First-principles data

GaSnBi2 (Fm-3m) by HSE12s+SOC -> density of states within about 0.2 eV of the Fermi level 0.459 states/eV per atom
Ga3Al3Sb2PAs3 (Cm), +3% [100] uniaxial strain by PBEsol0 -> calculated band gap 2.10 eV
Ta4ZrTe10 (R3m) by rVV10 -> volume 28.8 Å³/atom
Sc4BiSe3 (Pmmm) by PET-OMat-S (machine-learned potential) -> lowest optical phonon at the zone centre (negative if imaginary) 29.78 cm⁻¹
RbK2Ag3C6 (C2/m) by GGA-PBEsol -> hole mass (harmonic mean over directions) 0.986 m_e
V4W3 (I4/mmm) by PET-OMat-S (machine-learned potential) -> volume 14.6 Å³/atom
MnPd4CuGa2 (P4/mmm), under 3 GPa pressure by PET-OMat-S (machine-learned potential) -> volume 14.2 Å³/atom
Ni3Te4 (R-3m), at 15 GPa by HISS -> calculated band gap 0.00 eV
V2Al (I4/mmm) by HSE -> formation energy -0.27 eV/atom
wurtzite zinc(II) selenide (P6_3mc), -1.5% [11-20] uniaxial strain by GLLB-SC -> hole mass (harmonic mean over directions) 0.344 m_e; vs measured: unstrained ZnSe (F-43m): hole mass 0.6 m_e (density-of-states)
magnesium metagermanate (MgGeO3) (P2_1/m), +3% [010] uniaxial strain by LMBJ -> mean electron effective mass 0.52 m_e
AgMg5 (I4/mcm) by PET-OMat-S (machine-learned potential) -> elastic constant C11 41.35 GPa, elastic constant C12 45.43 GPa, elastic constant C13 25.06 GPa, elastic constant C33 68.79 GPa, elastic constant C44 10.95 GPa
Ga8Se5S3 (P3m1), +1% isotropic strain within the (0001) plane by HSE06@PBE -> calculated smallest direct gap 1.727 eV
C4N5Se3 (P-1), ε_biax = +2% in the (001) plane, all other strains zero by r2SCAN+D3(BJ) -> calculated band gap 0.00 eV
lanthanum chromate(V) (LaCrO4) (I4_1/a), NSP calculation by HSE -> calculated band gap 0.00 eV
LaCu2BiO2Se2 (Cmm2) by GGA-PBEsol -> volume 17.2 Å³/atom
ZnGa2SnO6 (R3), +3% [11-20] uniaxial strain by PET-MAD-S 1.6 (machine-learned potential) -> energy relative to the unstrained cell 6.899 meV/atom, uniaxial stress, positive in tension 7.100 GPa
L12 TiPd3, +2.4% isotropic strain within the (111) plane by LDA (remark: doubtful: the average over energy may be far from the value at the Fermi level itself, and can even change the other way) -> density of states within about 0.2 eV of the Fermi level 0.592 states/eV per atom, mean Fermi velocity 2.078 10⁵ m/s
Sr3Li2Zn2As4 (P-3m1) by GGA-PBEsol -> volume 22.6 Å³/atom
La4AgZn2Al (C2/m), C2/m-type ordering by GGA-PBEsol -> formation energy -0.27 eV/atom
NaCu2AsSe4 (P-42m) by r²SCAN -> formation energy -0.23 eV/atom
LaTaN2O (Fmmm), started as C2/m by AM05 -> calculated smallest direct gap 0.742 eV; vs measured: LaTaN2O (alloy, Imma): band gap 2.0 eV (optical measurement)
C8H26Al2N4 (P-1) by r2SCAN+rVV10 -> hole mass (harmonic mean over directions) 2.906 m_e
AgCu2VSe4 (P-42m) by optB88-vdW -> hole mass (harmonic mean over directions) 0.690 m_e